Computed values

Q: What does DFT (r2SCAN) give for RbSbF3Br (P-1)?
A: The volume per atom is 23 Å³ per atom.
As measured, it has a volume of 22.29 Å³/atom (diffraction).

Task: estimate the DFT (r2SCAN) result for CaZn2Al2 (I4/mmm).
Answer: E_f -0.3 eV/atom

Q: What does DFT (PBEsol) give for a (010) film of CrPt5 (about 12 Å thick, with Ir for the outermost Pt)?
A: The workfunction is 5.5 eV.

Q: What does DFT (PBEsol) give for Nb₂HfSi₂ (No. 127)?
A: The DOS within ~0.2 eV of EF is 0.222 states/eV per atom, the Voigt–Reuss–Hill shear modulus is 127.7 GPa, the modulus of elasticity (Hill average) is 313.0 GPa, the elastic modulus C11 is 379.1 GPa, the elastic modulus C12 is 94.68 GPa and the elastic modulus C13 is 111.3 GPa.